Computed values

C2MoSi (P6_3mc) by PBEsol => density of states within about 0.2 eV of the Fermi energy 0.443 states/eV per atom
ZrTiN2 (P4/mmm) by PBE => density of states within about 0.2 eV of the Fermi energy 0.435 states/eV per atom, average Fermi velocity 6.998 10⁵ m/s, GH 164.1 GPa, modulus of elasticity (Hill average) 405.6 GPa, C11 462.5 GPa, C12 182.5 GPa
GeIr4Si3 (R3) by LDA (remark: doubtful) => density of states within about 0.2 eV of the Fermi energy 0.097 states/eV per atom
hcp Al (P6_3/mmc), -2.4% isotropic strain within the (0001) plane by PBE => density of states within about 0.2 eV of the Fermi energy 0.415 states/eV per atom, average in-plane normal stress (+ tensile, − compressive) -3.321 GPa
NbP (P6_3/mmc), NiAs-type starting geometry by WC => density of states within about 0.2 eV of the Fermi energy 0.404 states/eV per atom
AlB3P4 (Imm2) by GFN1-xTB (tight binding) => density of states within about 0.2 eV of the Fermi energy 0.141 states/eV per atom
RuNiAl2 (Cmmm) by PBEsol => density of states within about 0.2 eV of the Fermi energy 0.243 states/eV per atom
1T-NbSe2 (P-3m1), -3% isotropic strain within the (0001) plane by PBE+D3(BJ) => density of states within about 0.2 eV of the Fermi energy 0.517 states/eV per atom, average Fermi velocity 5.603 10⁵ m/s, strain energy 21.57 meV per atom, average in-plane normal stress (+ tensile, − compressive) -5.883 GPa
rock-salt YAs (Fm-3m) by AM05 => density of states within about 0.2 eV of the Fermi energy 0.115 states/eV per atom, GH 55.87 GPa, modulus of elasticity (Hill average) 137.1 GPa, C11 202.1 GPa, C12 24.55 GPa, C44 40.61 GPa
FeNiB (Ima2), +2.4% biaxial strain in the (001) plane by PBE => density of states within about 0.2 eV of the Fermi energy 0.703 states/eV per atom, spin polarization P close to the Fermi level -47.25 %, maximum atom-resolved spin moment 2.183 Bohr magnetons, strain energy 10.20 meV per atom, average in-plane normal stress (+ tensile, − compressive) 7.392 GPa
CaF2-type Ga2Pt, (001)-plane biaxial strain: +1.6%, cell clamped out of plane by vdW-DF-cx => density of states within about 0.2 eV of the Fermi energy 0.445 states/eV per atom, average Fermi velocity 9.391 10⁵ m/s, strain energy 7.319 meV per atom, average in-plane normal stress (+ tensile, − compressive) 3.919 GPa
Ba2InReO6 (Fm-3m) by LDA => density of states within about 0.2 eV of the Fermi energy 0.431 states/eV per atom, spin polarization P close to the Fermi level 89.12 %, maximum atom-resolved spin moment 1.415 Bohr magnetons
NbS2Se2Ta (P-6m2) by r2SCAN => density of states within about 0.2 eV of the Fermi energy 0.823 states/eV per atom
GeSi (P6_3/mmc) by PBEsol => density of states within about 0.2 eV of the Fermi energy 0.346 states/eV per atom, average Fermi velocity 11.72 10⁵ m/s, E − E(I-4m2) 46.86 meV per atom
Co5Fe (P2/m), strained +1.2% in shear between [010] and [001] by PBEsol => density of states within about 0.2 eV of the Fermi energy 1.041 states/eV per atom, spin polarization P close to the Fermi level -65.13 %, maximum atom-resolved spin moment 2.436 Bohr magnetons, strain energy 0.427 meV per atom, tangential stress 1.086 GPa
AgAuIn8 (C222) by PBE (remark: doubtful: the k-mesh, or the interpolation on it, may be too coarse) => density of states within about 0.2 eV of the Fermi energy 0.403 states/eV per atom
Cu2FN (P-4m2) by PBEsol => density of states within about 0.2 eV of the Fermi energy 0.321 states/eV per atom, average Fermi velocity 3.550 10⁵ m/s
N2VW (R-3m), under 5 GPa by r2SCAN (remark: doubtful) => density of states within about 0.2 eV of the Fermi energy 0.751 states/eV per atom, average Fermi velocity 3.680 10⁵ m/s
HgSnZn2 (F-43m) by PBE (remark: doubtful: the k-mesh, or the interpolation on it, may be too coarse) => density of states within about 0.2 eV of the Fermi energy 0.387 states/eV per atom
CdCuZnTe3 (Imm2), +0.5% uniaxial strain along [010] by PBEsol => density of states within about 0.2 eV of the Fermi energy 0.439 states/eV per atom, strain energy 0.081 meV per atom, uniaxial stress (tension positive) 0.189 GPa
AlFeNi2 (P4/mmm), -1.5% axial strain in the [001] direction by PBE => density of states within about 0.2 eV of the Fermi energy 0.801 states/eV per atom, average Fermi velocity 3.114 10⁵ m/s, spin polarization P close to the Fermi level -52.53 %, maximum atom-resolved spin moment 2.770 Bohr magnetons, strain energy 0.464 meV per atom, uniaxial stress (tension positive) -0.851 GPa
Z phase (CrNNb), (001)-plane biaxial strain: -1.5%, cell clamped out of plane by rev-vdW-DF2 => density of states within about 0.2 eV of the Fermi energy 0.371 states/eV per atom, strain energy 13.14 meV per atom, average in-plane normal stress (+ tensile, − compressive) -12.94 GPa
Si4TaTi2Zr (Pmmm), under 4 GPa by PBE => density of states within about 0.2 eV of the Fermi energy 0.510 states/eV per atom
Ge2SiC (P3m1), at 1.5 GPa by r2SCAN => density of states within about 0.2 eV of the Fermi energy 0.381 states/eV per atom, average Fermi velocity 6.893 10⁵ m/s
GaNb3 (Pm-3n), cell parameters taken from V3Ga by BLYP => density of states within about 0.2 eV of the Fermi energy 1.144 states/eV per atom
MoNbS4, freestanding sheet, uniaxial strain of +1.5% in the sheet plane, transverse to the shortest primitive vector by PW91 => density of states within about 0.2 eV of the Fermi energy 0.478 states/eV per atom
In2NSb (R3m), +1.5% axial strain in the [11-20] direction by PBEsol => density of states within about 0.2 eV of the Fermi energy 0.351 states/eV per atom, strain energy 0.569 meV per atom, uniaxial stress (tension positive) 0.729 GPa
CuP2S6V (C2) by LDA => density of states within about 0.2 eV of the Fermi energy 0.471 states/eV per atom, spin polarization P close to the Fermi level 99.10 %, maximum atom-resolved spin moment 2.172 Bohr magnetons
Al2AuInP4 (Pmm2), cell parameters taken from InGaAl2P4 by r2SCAN => density of states within about 0.2 eV of the Fermi energy 0.491 states/eV per atom
CoLa2O6Ti (Fm-3m) by PBE (remark: not the ground state) => density of states within about 0.2 eV of the Fermi energy 0.503 states/eV per atom, spin polarization P close to the Fermi level -82.41 %, maximum atom-resolved spin moment 2.460 Bohr magnetons [experiment: CoLa2O6Ti (P21/c): ordered moment = 2.88 μB (for Co, 1.5 K, neutron powder diffraction)]
Fe3Co3Ni2 (Pmmm) by PBEsol => density of states within about 0.2 eV of the Fermi energy 0.967 states/eV per atom, spin polarization P close to the Fermi level -47.16 %, maximum atom-resolved spin moment 2.543 Bohr magnetons
AgInSn (Cm) by PBE => density of states within about 0.2 eV of the Fermi energy 0.433 states/eV per atom